When the (100) eta2-AlCu surface (t_film = 8.8 Å) is calculated with PET-OMAD-S (machine-learned potential), the surface energy is 1.44 J/m². When the (11-20) hexagonal CdPb surface in P-6m2 (t_film = 6.8 Å) is calculated with PW91 (remark: doubtful), the density of states within about 0.2 eV of the Fermi level is 0.333 states/eV per atom. Measurements on bulk Si3N4 (amorphous) find a band gap of 5.0 eV (298 K). When the (0001) β-Si3N4 surface (t_film = 7.3 Å) is calculated with AM05, the calculated band gap is 1.79 eV. When the (110) tetragonal MoGeSi surface in I4mm (t_film = 4.6 Å) is calculated with GGA-PBEsol, the work function is 4.34 eV. We ran GGA-PBEsol on the neutral carbon vacancy (V(C)) (site 1 of 4) in rhombohedral TiSi3C4 in R3m (32-atom host supercell, chemical potentials taken from the elemental phases) and found that its formation energy is 1.98 eV. When the (111) surface of purple plague (Al2Au) in Fm-3m (6.9 Å film) is calculated with MACE-MPA-0 (machine-learned potential), the surface energy is 0.89 J/m². We ran GGA-PBEsol on neutral interstitial ruthenium (Ru(i)) in orthorhombic BaSrRu2O6 in Amm2 (supercell of 30 atoms) and found that its density of states within about 0.4 eV of the Fermi level is 0.437 states/eV per atom. When the (110) orthorhombic Sn2S3Te surface in Imm2 (t_film = 10.9 Å) is calculated with GGA-PBE, the surface energy is 0.21 J/m². When the (101) surface of L10 PtPd in P4/mmm (13.5 Å film) is calculated with GGA-PBEsol, the density of states within about 0.2 eV of the Fermi level is 1.908 states/eV per atom. We ran HSE06@PBE on rhombohedral RbAsF6 in R-3 and found that its calculated band gap is 8.09 eV. We ran revPBE on a neutral indium-on-gallium antisite defect (In(Ga)) (next to 1 As and 3 P) in monoclinic In2Ga3P3As2 in Cm (30-atom host supercell, chemical potentials taken from the elemental phases) (remark: doubtful: it includes the strain energy of another functional's geometry) and found that its formation energy is 0.37 eV. We ran GGA-PBE on a sheet of TaSe2 (remark: doubtful) and found that its density of states within about 0.4 eV of the Fermi level is 0.647 states/eV per atom. When the neutral nitrogen vacancy (V(N)) (site 5 of 8) in monoclinic GeSi5N8 in Pm (supercell of 28 atoms) is calculated with GGA-PBE (remark: doubtful), the net spin moment of the cell is 0.498 μB and the largest spin moment on one atom is 0.090 μB. When neutral interstitial carbon (C(i)) in rhombohedral TiTaCN in R3m (28-atom host supercell, chemical potentials taken from the elemental phases) is calculated with AM05 (remark: doubtful: it includes the strain energy of another functional's geometry), the formation energy is 4.77 eV. In experiments on GaSe (P-6m2), the ionisation energy is 5.4 eV (ultraviolet photoemission in ultrahigh vacuum). We ran SCAN on a nanosheet of 4H-GaSe (2 layers thick) and found that its ionization energy is 5.74 eV. When As substituting for S in a sheet of WS2 (7.14% As) is calculated with GGA-PBE, the work function is 5.76 eV.